1. In2GaPAs2 (space group Cm): PBEsol unit cell dimension a 18.09 Å, unit cell dimension b 4.155 Å, lattice parameter c 8.316 Å, ρ 5.245 g/cm³, mean distance to the closest neighbouring atom 2.478 Å, lattice angle β of the conventional cell 103.3 deg
2. rhombohedral HgMgSeTe (space group R3m): PBEsol unit cell dimension a 4.436 Å, lattice parameter c 21.45 Å, ρ 5.879 g/cm³, mean distance to the closest neighbouring atom 2.677 Å, minimum distance from Hg to its nearest neighbors 2.675 Å, maximum first-shell bond length around mercury 2.774 Å
3. marcasite-type OsP2 (space group Pnnm), +0.8% uniaxial strain along [010]: PBE unit cell dimension a 5.117 Å, unit cell dimension b 5.984 Å, lattice parameter c 2.947 Å, ρ 9.282 g/cm³, mean distance to the closest neighbouring atom 2.297 Å, minimum distance from Os to its nearest neighbors 2.374 Å [measured: OsP2 (Pnnm): a = 5.084, b = 5.874, c = 2.904 Å (120 K, diffraction, on the paper's own axes); unstrained OsP2 (Pnnm): density = 9.531 g/cm³ (300 K)]
4. fluorite CdF2 (space group Fm-3m), at 3 GPa: r2SCAN unit cell dimension a 5.360 Å, ρ 6.489 g/cm³, mean distance to the closest neighbouring atom 2.321 Å, minimum distance from Cd to its nearest neighbors 2.321 Å, maximum first-shell bond length around cadmium 2.321 Å, (V − V_0)/V_0 -2.426 % [measured: CdF2 (Fm-3m) at ambient pressure: density = 6.33 g/cm³ (298 K); CdF2 (cF12, Fm-3m) at ambient pressure: a = 5.39 Å]
5. hexagonal B2NP (space group P-6m2): rev-vdW-DF2 unit cell dimension a 2.922 Å, lattice parameter c 6.687 Å, ρ 2.236 g/cm³, mean distance to the closest neighbouring atom 1.687 Å
6. tetragonal AuCu2AsS4 (space group P-42m): PBE unit cell dimension a 5.499 Å, lattice parameter c 5.340 Å, ρ 5.421 g/cm³, mean distance to the closest neighbouring atom 2.336 Å
7. hexagonal Mg4Co3Ni5 (space group P63/mmc): PBE unit cell dimension a 4.779 Å, lattice parameter c 15.95 Å
8. rhombohedral Li5PCl2 (space group R-3m), at p = 6 GPa: PBEsol unit cell dimension a 3.909 Å, lattice parameter c 26.79 Å, ρ 1.919 g/cm³, mean distance to the closest neighbouring atom 2.360 Å, average nearest-neighbor distance at the 8-coordinate P site 2.301 Å
9. WTiO4 (space group Cmmm), +4.5% uniaxial strain along [100]: PBE unit cell dimension a 6.986 Å, unit cell dimension b 6.945 Å, lattice parameter c 2.822 Å, ρ 7.173 g/cm³, mean distance to the closest neighbouring atom 2.021 Å, minimum distance from W to its nearest neighbors 2.023 Å
10. trigonal GaAlNAs (space group P3m1): PBEsol unit cell dimension a 3.520 Å, lattice parameter c 5.985 Å, ρ 4.799 g/cm³, mean distance to the closest neighbouring atom 2.084 Å
11. LaAlTa2S8 (space group Cm), -3% biaxial strain in the (001) plane: PBE unit cell dimension a 17.77 Å, unit cell dimension b 4.640 Å, lattice parameter c 6.868 Å, ρ 4.637 g/cm³, mean distance to the closest neighbouring atom 2.331 Å, minimum distance from La to its nearest neighbors 2.850 Å
12. trigonal BiSb5Te6 (space group P3m1): PBE+D3(BJ) unit cell dimension a 4.313 Å, lattice parameter c 23.48 Å, ρ 6.949 g/cm³, mean distance to the closest neighbouring atom 3.031 Å